First-principles data

Zr₂NiAs₂ (P6₃/mmc, No. 194) | DFT (r2SCAN) | compression modulus 147 GPa
PdAu2 (Immm) | MS2 | compression modulus 188 GPa
CoMnF₆ (C2/c, No. 15) | r2SCAN+U | compression modulus 29 GPa
CeYO₃ (Pnma, No. 62) | DFT (r2SCAN) | compression modulus 144 GPa
LiCaFeN₂ (P3m1, No. 156) | DFT (r2SCAN) | compression modulus 120 GPa
Co₆AlGe (P4/mmm, No. 123) | DFT (r2SCAN) | compression modulus 196 GPa
Hf₈CoPd₉Sn₈ (F4̄3m, No. 216) | DFT (r2SCAN) | compression modulus 140 GPa
NaMn₂ScO₄ (R3̄m, No. 166) | r2SCAN+U | compression modulus 111 GPa
Be₂₆Si₃P₁₆ (C222, No. 21) | DFT (r2SCAN) | compression modulus 95 GPa
Mn₂IrPd₅ (P4/mmm, No. 123) | DFT (r2SCAN) | compression modulus 178 GPa
orthorhombic osmium diboride | DFT (r2SCAN) | compression modulus 324 GPa; vs experimental value: bulk modulus = 343 GPa (equation of state)
NaCdAs (P4/nmm, No. 129) | DFT (r2SCAN) | compression modulus 37 GPa
CaV₂O₅ (Pmmn, No. 59) | r2SCAN+U | compression modulus 80 GPa
zircon-type scandium arsenate (I4₁/amd, No. 141) | DFT (r2SCAN) | compression modulus 162 GPa
Cr2Ru2O11 (Pmmn) | r2SCAN+U+rVV10 | compression modulus 34 GPa
MgMn₂ZnGe₂ (P4mm, No. 99) | DFT (r2SCAN) | compression modulus 70 GPa